According to rev-vdW-DF2, PuZn2 (Fd-3m) has a magnetic moment of 1.79 μB/atom. At the rev-vdW-DF2 level, a two-dimensional crystal of CrBiS₄ shows an electron work function of 6.35 eV. According to TPSS, CaNiSn (P4/nmm) has a calculated band gap Eg of 0.00 eV. According to SevenNet-l3i5 (machine-learned potential), Sc₃Ni₂Si₄ (C2/m) has a shear modulus (VRH average) of 54.07 GPa, a polycrystalline Young's modulus (Hill) of 142.2 GPa, a ν (Hill average) of 0.315, a longitudinal acoustic velocity (polycrystalline average) of 6.791 km s⁻¹, a polycrystalline transverse sound velocity of 3.532 km s⁻¹ and a Debye temperature (elastic) of 471.7 K. According to r2SCAN meta-GGA, MgZrAg (P4/nmm) has a formation energy from the elements of -0.14 eV atom⁻¹. At the CHGNet 0.3.0 (machine-learned potential) level, HfTiSiGe (P21/m) shows an atomic volume of 16.7 Å3/atom. At the PBEsol+SOC level, MnCo2In (Fm-3m) (on the lattice of MnCo2Al) shows a magnetic moment of 1.04 μB/atom. At the r2SCAN+D3(BJ) level, As2Se5 (C2/m) (remark: doubtful: it includes the strain energy of another functional's geometry) shows a formation energy from the elements of -0.03 eV atom⁻¹. At the DFT (PBEsol) level, TaCu₂ (Cmcm) shows a near-Fermi-level density of states (DOS, window half-width ≈ 0.2 eV) of 0.717 states/eV per atom. At the r2SCAN meta-GGA level, Ta₄Ni (Fmmm) shows a density of 15.67 g/cm^3, a mean nearest-neighbor separation of 2.669 Å, a unit-cell edge length a of 3.483 Å, a b of 4.409 Å, a c lattice constant of 21.59 Å and a mean distance between the Ta site and its first-shell neighbors of 2.949 Å. According to HSE06 hybrid DFT, Fe₂Co₃Mn₄ (C2/m) has a near-Fermi-level density of states (DOS, window half-width ≈ 0.2 eV) of 0.331 states/eV per atom, a spin polarisation near the Fermi level of -45.80 % and a largest atomic spin magnetic moment of 3.612 Bohr magnetons. According to r2SCAN+D3(BJ)-ATM, C6H11AuCl2S3 (P212121) has a calculated Eg (direct) of 3.623 eV. As measured, unstrained Ba2LaRuO6 (P-1) has an ordered moment of 1.96 μB (powder, for Ru, neutron diffraction). According to MGGAC, Ba₂LaRuO₆ (R3̄) (ε_[0001] = +3%, uniaxial) has a largest atomic spin magnetic moment of 2.241 Bohr magnetons. According to PET-OMat-S (machine-learned potential), La₃Co₇Pd₂ (R3̄m) has a bulk modulus K of 100 GPa. At the r2SCAN meta-GGA level, Pt₆GaGe (I4̄2m) (biaxial ε∥ = -0.8%, (001) plane) shows a perpendicular strain ε⊥ along the (001) normal of 1.053 %. According to PBEsol+SOC, Co₃CuInBi (P3m1) has a calculated band gap Eg of 0.00 eV.